Calculated properties

Q: What does PBE give for CuZnSe2 in R3m (remark: without LO-TO splitting)?
A: The highest-frequency Γ mode without LO–TO splitting is 203 cm⁻¹.

Q: What does LDA give for the (100) surface of CaMn5S6 in C2/m (16.6 Å film) (remark: not the ground state)?
A: The electronic density of states near the Fermi level (within about 0.2 eV) is 0.533 states/eV per atom, the spin polarization around the Fermi energy is 5.58 % and the maximum local spin moment is 4.334 μ_B.

Q: What does PBEsol give for neutral vanadium on the Ta site (14-fold site) in Ta$_3$V intermetallic in P2/m (under -0.8% of biaxial strain in the (001) plane ({211} on the underlying cubic axes), 32-atom cell)?
A: The average outward displacement of the defect's nearest neighbors is -0.032 angstrom and the maximum atomic displacement in the host lattice is 0.064 angstrom.

Q: What does PBE give for a (001)-oriented MnP-type palladium monosilicide surface (9.2 Å film)?
A: The vacuum work function is 4.63 eV.

Task: estimate the WC result for BaSrTe$_2$O$_6$ in Pm.
Answer: average volume per atom 17.2 Å^3/atom

Q: What does PBE+D3(BJ) give for a neutral Ti vacancy in TiPt2S2Se4 in P3m1 (36-atom cell)?
A: The average outward displacement of the defect's nearest neighbors is 0.043 angstrom and the maximum atomic displacement in the host lattice is 0.216 angstrom.

Task: estimate the LDA result for the Si$_{\mathrm{Ga}}$ defect in a sheet of GaTeCl (1 in 12) (remark: doubtful).
Answer: VBM depth below vacuum 5.02 eV

Task: estimate the PBEsol result for Zr2Ti3Nb in P-6m2 (remark: doubtful: the cell and its end members may not have kept one structure).
Answer: formation energy referenced to the P$\bar{6}$m2 phases of ZrTi$_2$ and ZrNb$_2$ 15.54 meV atom⁻¹

Q: What does HSE06@PBE give for a 2D sheet of PdSeO$_3$ (palladium selenite) in P2$_1$/m (2 layers)?
A: The computed E$_g$ is 2.53 eV.
In experiments on PdSeO3 (P21/m), the optical gap is 2.71 eV (nanostructure, 2 layers, UV-vis absorption).

Q: What does PBEsol give for a slab cut parallel to the (010) plane of InPb intermetallic (about 10 Å thick ({110} on the underlying cubic axes), with Tl for the outermost In)?
A: The mean nearest-neighbour (NN) spacing is 3.308 angstrom, the thickness excluding van der Waals radii is 8.421 angstrom and the distance from a substituent to the closest unsubstituted atom of the slab is 3.318 angstrom.

Q: What does PBE give for the (10-10) surface of HfSiC2 in P63mc (8.8 Å film)?
A: The conduction band minimum below the vacuum level is 4.00 eV.

Task: estimate the PBE result for a neutral Si vacancy (site 8 of 9) in Si3C in P3m1 (36-atom cell, C-rich).
Answer: ΔE$_f$ -0.07 eV

Q: What does r2SCAN give for Bi$_2$Ta$_3$NbGe$_4$Sb$_2$ in I4mm (remark: doubtful: it includes the strain energy of another functional's geometry)?
A: The formation energy referenced to the P4mm phases of BiNb$_2$Ge$_2$Sb and BiTa$_2$Ge$_2$Sb is -2.936 meV atom⁻¹.

Task: estimate the PBE result for Ba$_2$ZrTiO$_6$ (barium zirconium titanium oxide) in Fm$\bar{3}$m.
Answer: average volume per atom 14.0 Å^3/atom

Task: estimate the HSE06@PBE result for 3C-silicon carbide in F$\bar{4}$3m.
Answer: computed min. direct gap 5.766 eV
Experiment gives it a smallest direct gap of 6.0 eV (cubic, 300 K).

Q: What does HSE06@PBE give for a (11$\bar{2}$0)-oriented ordered In$_{0.5}$Al$_{0.5}$Sb surface in R3m (4.5 Å film)?
A: The conduction band minimum below the vacuum level is 3.53 eV.

Q: What does Stillinger-Weber (force field) give for ordered ZnTe$_{0.75}$S$_{0.25}$ in P$\bar{4}$3m?
A: The max. Γ phonon freq. (computed cell) is 406.4 cm⁻¹ and the formation energy referenced to the F$\bar{4}$3m phases of ZnTe and ZnS is 27.16 meV atom⁻¹.

Q: What does r2SCAN+rVV10 give for a (001)-oriented TiGe$_2$O$_6$ surface in C2 (5.9 Å film)?
A: The VBM depth below vacuum is 8.14 eV.

Q: What does SevenNet-0 (machine-learned potential) give for the (010) face of Ag$_2$CuSn intermetallic in P2$_1$/m (4.6 Å film)?
A: The surface energy γ is 0.66 J m⁻².

Q: What does r2SCAN give for ordered In$_{0.5}$Ga$_{0.5}$P in R$\bar{3}$m?
A: The average volume per atom is 18.7 Å^3/atom.

Task: estimate the PBE0@PBE result for Cd$_2$Zn$_2$Se$_2$TeS in P3m1.
Answer: computed widest gap in the density of states around E$_F$ 1.982 eV and computed occupied-unoccupied gap 1.982 eV

Q: What does PBE give for the Cd$_{\mathrm{Al}}$ defect (4-fold site) in Pt$_2$TiAl$_6$ intermetallic in C2/m (1 in 24)?
A: The electronic density of states near the Fermi level (within about 0.4 eV) is 0.603 states/eV per atom.

Task: estimate the PBEsol result for Sr$_4$Hf$_2$ZrTiO$_{12}$ in P4/m.
Answer: ρ$_{calc}$ 6.579 g/cc, mean nearest-neighbour (NN) spacing 2.131 angstrom, lattice parameter a 5.661 angstrom, c lattice constant 8.178 angstrom, average distance d$_{avg}$ from Zr to the 6 nearest atoms 2.076 angstrom and average distance d$_{avg}$ from Ti to the 6 nearest atoms 1.975 angstrom

Task: estimate the r2SCAN0 result for ordered Mg$_{0.75}$Zn$_{0.25}$F$_2$ in Pmmm.
Answer: computed widest gap in the density of states around E$_F$ 9.075 eV and computed occupied-unoccupied gap 9.075 eV